Simulation summary

zinc lutetium aluminum selenide (ZnLuAlSe$_{4}$) (No. 82), under an applied pressure of 2 GPa
functional: r²SCAN
median energy of the optical transitions: 5.419 eV

gold bismuth sulfide (Au$_{3}$BiS$_{4}$) (No. 12)
functional: GGA-PBEsol
density of states within about 0.2 eV of the Fermi level: 0.235 states/eV per atom

B$_{3}$Sb$_{2}$As (No. 156)
functional: TASK
calculated smallest direct gap: 1.288 eV

calcium nickel nitride (CaNiN) (No. 123), uniaxial [001] strain of +1.6%
functional: PBEsol+DMFT
largest lasting moment of a d shell in the paramagnet: 0.193 μB
largest instantaneous moment of a d shell: 1.029 μB
mass enhancement of the quasiparticles: 1.565

strontium copper oxide (SrCu$_{2}$O$_{2}$) (No. 141)
functional: r²SCAN
lattice constant a: 5.458 Å
lattice constant c: 9.843 Å
density: 5.589 g/cm³
mean distance to the nearest neighbour: 1.964 Å
shortest distance from Sr to its first shell of neighbours: 2.455 Å
longest distance from Sr to its first shell of neighbours: 2.729 Å
experiment: a = 5.48, c = 9.82 Å, density 5.54 g/cm³ (single crystal, X-ray density, X-ray diffraction)

intermetallic RhCuAl$_{3}$ (No. 107)
functional: PET-OMat-S (machine-learned potential)
volume: 14.1 Å³ per atom

chalcopyrite silver thiogallate, uniaxial [100] strain of +3%
functional: AM05
calculated smallest direct gap: 0.990 eV
experiment: unstrained AgGaS2 (I-42d): band gap 2.56 eV

nickel iron titanium oxide (NiFe$_{2}$TiO$_{6}$) (No. 146)
functional: GGA-PBEsol
volume: 9.4 Å³ per atom

La$_{2}$Fe$_{2}$O$_{3}$S$_{2}$ (No. 139), uniaxial [110] strain of +2.4%
functional: r²SCAN
largest spin moment on one atom: 3.550 μB
energy relative to the unstrained cell: 4.559 meV/atom
experiment: unstrained La2Fe2O3S2 (anti-Sr2MnO2Mn2Sb2 type, tetragonal, I4/mmm): ordered moment 3.3 μB (for Fe, 1.8 K, neutron powder diffraction)

Hf3TiAu6 (Amm2)
functional: GGA-PBEsol
net magnetic moment: 0.07 μB per atom

C$_{8}$H$_{12}$S$_{4}$ (No. 2), under an applied pressure of 0.5 GPa
functional: DFT-LDA
calculated band gap: 1.38 eV

tin magnesium sulfide (SnMgS$_{2}$) (No. 122)
functional: PET-MAD-S 1.6 (machine-learned potential)
volume: 27.6 Å³ per atom